{"formula": "orthorhombic Se2Si", "case": "(001)-plane biaxial strain: +3%", "xc": "MACE-MPA-0+D3(BJ) (machine-learned potential)", "V/N [Å^3/atom]": 30.2, "experimental value": "unstrained Se2Si (Ibam): volume 28.28 Å³/atom (diffraction)"}
{"formula": "Cu2Se2Tl", "sg": "I4/mmm", "xc": "PET-OMat-S (machine-learned potential)", "V/N [Å^3/atom]": 21.5}
{"formula": "Pd7Ag4", "sg": "C2/m", "xc": "DFT (r2SCAN)", "V/N [Å^3/atom]": 15.7}
{"formula": "BRh", "sg": "P63/mmc", "xc": "DFT (PBEsol)", "V/N [Å^3/atom]": 10.0}
{"formula": "AuZr3", "sg": "P4/mmm", "xc": "PET-OMAD-S (machine-learned potential)", "V/N [Å^3/atom]": 20.8, "experimental value": "AuZr3 (Pm-3n): volume 20.64 Å³/atom (diffraction)"}
{"formula": "HfInPd2", "sg": "P4/mmm", "case": "+1.5% [100] uniaxial strain", "xc": "PET-OMat-S (machine-learned potential)", "V/N [Å^3/atom]": 18.6}
{"formula": "CoFe2Ni", "sg": "I4/mmm", "xc": "PET-OMat-S (machine-learned potential)", "V/N [Å^3/atom]": 11.3}
{"formula": "NbS2Se2V", "sg": "P-3m1", "xc": "r2SCAN+rVV10", "V/N [Å^3/atom]": 20.0}